First-principles data

[HSE06 hybrid DFT] K5AgAs2 in No. 166: volume = 32.9 Å³/atom
[DFT (PBEsol)] Ag8Sn3 in No. 12: volume = 18.5 Å³/atom
[rev-vdW-DF2] ordered Zn0.5Hg0.5Se in No. 11: volume = 26.2 Å³/atom
[SCAN+rVV10] Zr2AuAl in No. 139: volume = 18.8 Å³/atom
[N12-SX] L12 Cu3Ag in Pm-3m: volume = 13.2 Å³/atom
[PET-OMat-S (machine-learned potential)] LaScAl2O6 in No. 164, +1% strain applied along the [11-20] axis: volume = 12.2 Å³/atom
[SevenNet-0 (machine-learned potential)] Ca5Au4In in No. 123: volume = 25.3 Å³/atom
[r2SCAN meta-GGA] Ba2MgAs2 in Ibam: volume = 32.1 Å³/atom
[r2SCAN meta-GGA] Hf2TaCoSi4 in No. 25: volume = 15.4 Å³/atom
[r2SCAN meta-GGA] TiNiZn5 in No. 123, (001) in-plane biaxial strain of +0.8%: volume = 14.6 Å³/atom
[PET-MAD-S 1.6 (machine-learned potential)] Ag2ZnSiO4 in No. 7, (001) in-plane biaxial strain of +0.8%: volume = 13.1 Å³/atom; vs experimental value: unstrained Ag2ZnSiO4 (Pc): volume = 12.98 Å³/atom (diffraction)
[r²SCAN+rVV10] Rb2KNF6 in No. 225: volume = 15.5 Å³/atom
[rev-vdW-DF2] lutetium chloride in No. 59: volume = 26.3 Å³/atom
[DFT (PBEsol)] In3AlP2Sb2 in P3m1: volume = 28.4 Å³/atom
[DFT-LDA] GeSi2 in No. 180: volume = 15.7 Å³/atom
[PET-OMat-S+D3(BJ) (machine-learned potential)] C6H7N3O3 in No. 14, (001) in-plane biaxial strain of +1.6%: volume = 9.5 Å³/atom; vs experimental value: unstrained C6H7N3O3 (P21/c): volume = 9.12 Å³/atom (100 K, diffraction)
[MACE-MPA-0 (machine-learned potential)] BaSr2S3 in No. 71: volume = 29.9 Å³/atom
[SG4] antiperovskite Li3SeH, (111) in-plane biaxial strain of -0.5%: volume = 11.7 Å³/atom
[MACE-MPA-0 (machine-learned potential)] YZnAsO in No. 129: volume = 17.4 Å³/atom
[PET-MAD-S 1.6 (machine-learned potential)] BeAg2HfS4 in I-42m: volume = 21.2 Å³/atom
[r2SCAN meta-GGA] Ta4Mn in No. 87: volume = 16.6 Å³/atom
[HISS] Sc2FeZn4Ge2 in No. 139 (remark: doubtful): volume = 17.3 Å³/atom
[MEAM (force field)] V5Pd in No. 12, (001) in-plane biaxial strain of -0.75% (remark: doubtful: it relaxed to a cell whose proportions differ from the given one's by over 8%): volume = 14.0 Å³/atom
[MS1] Ba2MnB2O6 in No. 12, (010)-layered antiferromagnetic order: volume = 13.2 Å³/atom
[DFT (PBEsol)] CaFe2BiO6 in No. 146, in the ferromagnetic phase (remark: doubtful): volume = 10.8 Å³/atom
[r²SCAN+rVV10] Mg5FeNi2O8 in P4/mmm (remark: not the ground state): volume = 9.3 Å³/atom
[HISS] RhCo3Ni2Al6 in No. 139 (remark: doubtful): volume = 12.2 Å³/atom
[DFT-LDA] K2SrPbSn2O7 in No. 143: volume = 19.2 Å³/atom
[r2SCAN meta-GGA] ZnGeN2 in R3m: volume = 11.6 Å³/atom; vs experimental value: ZnGeN2 (Pna21): volume = 11.40 Å³/atom (diffraction)
[DFT (PBEsol)] ordered HfSn0.5Ge0.5O4 in No. 47: volume = 11.6 Å³/atom
[DFT-LDA] Ga3PNSb in No. 156: volume = 19.2 Å³/atom
[SCAN] ZrPd in P4/nmm: volume = 18.6 Å³/atom